| Compound | Space group | Theory | Atomic volume [Å³/atom] | observed |
|---|---|---|---|---|
| ZrP2 | Pnma | MACE-MPA-0 (machine-learned potential) | 16.2 | volume = 16.69 Å³/atom (diffraction) |